Simulation summary

r²SCAN+rVV10 run on AlB₃N₄ [R3m, #160] finished: computed band-gap energy = 0.6 eV
optB88-vdW run on AlLa₃ [Pm3̄m, #221] finished: computed band-gap energy = 0.0 eV; vs experiment: band gap = 0 eV (a metal, no gap)